| Formula | Symmetry | experiment | Theory | Enthalpy of formation [eV/atom] |
|---|---|---|---|---|
| tetragonal Al3Cr4 | No. 139 | - | r2SCAN meta-GGA | -0.12 |
| triclinic CrTe3 | No. 2 | - | r2SCAN+rVV10 | -0.16 |
| CsGa2P5O16 | Pc | - | r2SCAN meta-GGA | -2.35 |
| monoclinic URb2I6 | No. 14 | - | r2SCAN+U | -1.43 |
| tetragonal NpIn2Cl6 | No. 136 | - | r2SCAN+rVV10 | -1.64 |
| cubic U2BaN4 | No. 227 | - | r2SCAN meta-GGA | -1.55 |
| monoclinic PuBaK2Br8 | No. 10 | - | r2SCAN+U | -1.92 |
| rhombohedral PuNa2KCl6 | No. 146 | - | r2SCAN+rVV10 | -2.29 |
| rhombohedral BiSc2Te | No. 166 | - | r2SCAN+rVV10 | -1.09 |
| CeAuBr6 | C2/m | - | r2SCAN+rVV10 | -1.09 |
| rhombohedral CuIrBa6 | No. 148 | - | r2SCAN meta-GGA | -0.11 |
| orthorhombic SrSi | No. 62 | SrSi (Cmcm): formation enthalpy = -103.4 kJ/mol (powder, 298 K, Knudsen effusion mass spectrometry and weight loss) | r2SCAN meta-GGA | -0.54 |
| rhombohedral Pt7Ca3B2 | No. 166 | - | r2SCAN meta-GGA | -0.92 |
| CoZnGa | Pmmm | - | r2SCAN meta-GGA | -0.14 |
| orthorhombic PdTe | No. 44 | PdTe (P63/mmc): formation enthalpy = -39 kJ/mol (298 K) | r2SCAN meta-GGA | -0.29 |
| tetragonal Pt7ZrSr2Ge3 | No. 119 | - | r2SCAN meta-GGA | -0.94 |